* LiRbS (P4/nmm, no. 129): RPBE ΔEf -1.3 eV/atom
* B2 TiCu (Pm-3m), started as CsCl type: DFT (PBE) ΔEf -0.1 eV/atom [expt.: TiCu (P4/nmm): formation enthalpy = -22.25 kJ/mol (calorimetry)]